First-principles data

DFT-HSE06 predicts that Ba2ZrNbO6 (space group P-3) has a calculated direct band gap of 1.98 eV. DFT-HSE06 gives SrZnHf2O6 (space group R-3) a calculated direct band gap of 5.81 eV. DFT-HSE06 predicts that AgAlI4 (space group P-42c) has a calculated direct band gap of 4.02 eV. HSE06+D3 gives BiCu4AsI4 (space group R3m) a calculated direct band gap of 0.88 eV, a calculated band gap including spin-orbit coupling of 0.61 eV, a ρ of 6.72 g/cc and an energy above the convex hull of competing phases of 85 meV per atom. r2SCAN+rVV10 gives Sr3O2Te (space group Immm) a calculated direct band gap of 2.55 eV. r2SCAN+U+rVV10 predicts that Al2Mo3O12 (space group Ia-3d) has a calculated direct band gap of 4.18 eV. HSEsol predicts that Ga2ZrSe4 (space group P3m1) has a calculated direct band gap of 1.61 eV, a calculated band gap including spin-orbit coupling of 0.74 eV, a ρ of 5.08 g/cc and an energy above the convex hull of competing phases of 3 meV per atom. DFT-HSE06 gives chalcopyrite-type CuPN2 a calculated direct band gap of 3.66 eV. DFT-HSE06 gives Ca4Hf3O10 (space group Pbca) a calculated direct band gap of 6.23 eV, a ρ of 6.36 g/cc and an energy above the convex hull of competing phases of 11 meV per atom. HSE06+D3 predicts that PbO (space group P4/ncc) has a calculated direct band gap of 2.59 eV, a calculated band gap including spin-orbit coupling of 2.24 eV, a ρ of 8.94 g/cc and an energy above the convex hull of competing phases of 31 meV per atom. As measured, PbO (P4/nmm) has a smallest direct gap of 2.84 eV (300 K, optical absorption). As measured, PbO (litharge (α, tetragonal), P4/nmm) has a band gap of 1.9 eV. As measured, PbO (phase not stated) has a density of 9.6 g/cm³. DFT-HSE06 gives CuMgTeI (space group P-421m) a calculated direct band gap of 2.70 eV and a ρ of 4.55 g/cc. DFT-HSE06 gives CsAgTe (space group Cmcm) a calculated direct band gap of 2.88 eV and a calculated band gap including spin-orbit coupling of 2.47 eV. DFT-HSE06 gives BaTiGe3O9 (space group P-6c2) a calculated direct band gap of 5.10 eV and a calculated band gap including spin-orbit coupling of 4.99 eV. DFT-HSE06 predicts that Ga7P7H3Cl3 (space group Cm) has a calculated direct band gap of 2.97 eV and a calculated band gap including spin-orbit coupling of 2.76 eV. DFT-HSE06 gives K2Se3S22 (space group C2) a calculated direct band gap of 2.52 eV. DFT-HSE06 gives KCuHfS3 (space group Cmcm) a calculated direct band gap of 1.68 eV. Experimentally, it has an optical gap of 1.7 eV (roughly, at an unstated temperature, by diffuse reflectance, on a powder). DFT-r2SCAN gives Ba2HgO3 (space group R-3m) a calculated direct band gap of 2.67 eV and a calculated band gap including spin-orbit coupling of 2.60 eV. DFT-HSE06 predicts that Zn4PSeSBr (space group I-4) has a calculated direct band gap of 2.63 eV and a ρ of 4.44 g/cc. DFT-HSE06 predicts that AgMgAlS3 (space group C2221) has a calculated direct band gap of 2.81 eV, a calculated band gap including spin-orbit coupling of 2.80 eV, a ρ of 3.21 g/cc and an energy above the convex hull of competing phases of 56 meV per atom. DFT-HSE06 gives PrYSiO4Te (space group Pbcm) (remark: 4f levels left out) a calculated direct band gap of 2.93 eV and a calculated band gap including spin-orbit coupling of 2.88 eV. r2SCANh gives LiMg2MnN4 (space group Pmn21) (no spin) a calculated direct band gap of 1.89 eV and a ρ of 2.98 g/cc. DFT-HSE06 gives α-GaPO4 (space group P3121) a calculated direct band gap of 6.77 eV and a ρ of 3.42 g/cc. In the lab, GaPO4 (P3121) shows a band gap of 7.1 eV and a density of 3.57 g/cm³ (α-quartz homeotype, single crystal, 298 K). DFT-HSE06 predicts that YZr2VO8 (space group I-42m) has a calculated direct band gap of 4.00 eV. DFT-HSE06 predicts that NaNbO3 (space group P-1) has a calculated direct band gap of 5.16 eV. Experiment gives NaNbO3 (Pbcm) a smallest direct gap of 4.45 eV (295 K, spectroscopic ellipsometry). DFT-HSE06 gives InAs3O6 (space group P21) a calculated direct band gap of 4.14 eV and a ρ of 3.84 g/cc.